DFT results

1. D03 Fe3Ga (Fm-3m), Zr substituting for Fe (next to 8 Fe), 1 in 24: PBEsol+DMFT maximum dynamically screened moment of a d shell in the paramagnetic state 2.379 μB, maximum instantaneous local moment of a d shell 2.651 μB
2. Ta₂NbV₂N₅ (P3m1, trigonal), W-on-vanadium substitution (W_V) (site 1 of 2), 1 in every 8 substituted: MACE-MPA-0 (machine-learned potential) energy of substitution 1.04 eV
3. BaRh₂In₅, (010) surface slab, around 8 Å in thickness, indices relative to the ordered structure's axes, outermost In exchanged for Mg: DFT (PBEsol) workfunction 3.29 eV
4. Cu₂NiAsS₄ (100) (I-42m, tetragonal), film thickness 13.0 Å: HISS computed bandgap energy 0.00 eV
5. YScRuAg (P4mm, tetragonal), neutral B at an interstitial site (Bᵢ), relative to the pure elements, supercell of 32 atoms: DFT (PBEsol) defect formation energy 0.72 eV
6. FePd2Zn, (110) film, about 8 Å thick, with Ga for the outermost Zn: HSE06 hybrid DFT computed bandgap energy 0.00 eV
7. V₂GaC (P6₃/mmc, hexagonal): r2SCAN+rVV10 D(E) averaged from about 0.4 eV below to about 0.4 eV above E_F 0.563 states/eV per atom
8. Ca2Mg3La (P4/mmm), Sr substituting for La, 1 in 4: vdW-DF-cx D(E) averaged from about 0.4 eV below to about 0.4 eV above E_F 0.913 states/eV per atom
9. MgZnBiSbN₄ (Pc, monoclinic): HSE06 hybrid DFT Mg–neighbour distance averaged over the 4 closest atoms 2.123 Å, Zn–neighbour distance averaged over the 4 closest atoms 2.101 Å
10. V₈Ir (100) (I4/mmm, tetragonal), film thickness 8.9 Å: r2SCAN meta-GGA workfunction 3.99 eV
11. RbLiZnO2 (I-4m2), (100) surface, 5.2 Å film: r2SCAN+D3(BJ) γ_surf 1.11 J m⁻²
12. CsZnI₃ (110) (C2/m, monoclinic), film thickness 8.2 Å: DFT-LDA conduction band minimum below the vacuum level 2.04 eV
13. ZnCd3Se8 (R-3): DFT-LDA mean atomic volume 22.5 Å³ per atom
14. Mg₁₂PtIn₃ (P4/mmm, tetragonal), Cd-on-In substitution (Cd_In) (site 2 of 2), 1 in every 6 substituted: optB86b-vdW (remark: doubtful: it includes the strain energy of another functional's geometry) energy of substitution 0.08 eV
15. BaCdBiF (100) (P4/nmm, tetragonal), film thickness 9.3 Å: HISS+SOC computed bandgap energy 0.76 eV
16. Ta₄C₂N (11-20) (R-3m, rhombohedral), film thickness 4.7 Å: DFT-LDA computed bandgap energy 0.00 eV
17. SrCO3 (P21/m), (010) surface, 7.6 Å film: r2SCAN meta-GGA γ_surf 0.79 J m⁻²
18. Ir₃ZnGa₂ (110) (P4/mmm, tetragonal), film thickness 6.4 Å: r2SCAN meta-GGA γ_surf 1.84 J m⁻²
19. AlBN₂ (R3m, rhombohedral), neutral B-on-Al antisite (B_Al), supercell size: 64 atoms: r2SCAN meta-GGA average outward movement of the atoms coordinating the defect site -0.189 Å, maximum change in position of a host atom 0.191 Å
20. WMo₃Se₆Te₂ (P-6m2, hexagonal), neutral W-on-Mo antisite (W_Mo) (site 1 of 2), relative to the pure elements, supercell of 36 atoms: OFR2 (remark: doubtful: it includes the strain energy of another functional's geometry) defect formation energy 0.39 eV
21. Zr₆CoIn₂ (P-62m, hexagonal), Ta-on-Zr substitution (Ta_Zr) (13-fold site), 1 in every 18 substituted: r2SCAN meta-GGA D(E) averaged from about 0.4 eV below to about 0.4 eV above E_F 1.038 states/eV per atom
22. Ti₄SnC₂P (P-6m2, hexagonal): DFT (PBEsol) lowest zone-center optical phonon frequency (negative if imaginary) 86.78 cm⁻¹
23. Rb₂ReBr₆ (111) (Fm-3m, cubic), film thickness 12.1 Å: revTPSS (remark: not the ground state) maximum local spin moment 2.350 μB
24. Mn2Co4AlSn (C2/m): HSE06 hybrid DFT computed bandgap energy 0.00 eV
25. 1T-NbS₂ (P-3m1, trigonal), Ta-on-Nb substitution (Ta_Nb), 1 in every 9 substituted: mBEEF (remark: doubtful: it includes the strain energy of another functional's geometry) energy of substitution -0.06 eV
26. Pt₃PdSe₈ (R-3m, rhombohedral): rev-vdW-DF2 D(E) averaged from about 0.4 eV below to about 0.4 eV above E_F 0.196 states/eV per atom
27. Mg₂Sc₂Au₂AgZn (P-4m2, tetragonal), neutral Sc-on-Ag antisite (Sc_Ag), relative to the pure elements, supercell of 32 atoms: PET-MAD-S 1.6 (machine-learned potential) defect formation energy 0.76 eV
28. Ti₆CSb₂ (P-62m, hexagonal), neutral Sb self-interstitial (Sbᵢ), supercell size: 27 atoms: optPBE-vdW D(E) averaged from about 0.4 eV below to about 0.4 eV above E_F 0.760 states/eV per atom
29. Au₂AgAl (P4/mmm, tetragonal), neutral Ag-on-Au antisite (Ag_Au), relative to the pure elements, supercell of 32 atoms: SCAN+rVV10 (remark: doubtful: it includes the strain energy of another functional's geometry) defect formation energy 0.42 eV
30. Bi₂OS₂ (C2/m, monoclinic), free-standing 2D crystal, 1L: rVV10 computed bandgap energy 1.81 eV; vs experiment: Bi2OS2 (P4/nmm): optical gap = 0.99 eV (from a Tauc plot that assumes a direct transition, at an unstated temperature, by diffuse reflectance, on a powder)
31. HfRhAs (Pnma, orthorhombic), Ga-on-As substitution (Ga_As), 1 in every 8 substituted: DFT (PBEsol) energy of substitution 0.75 eV
32. RuOs3Te4Se4 (C2/m): r2SCAN meta-GGA mean atomic volume 21.1 Å³ per atom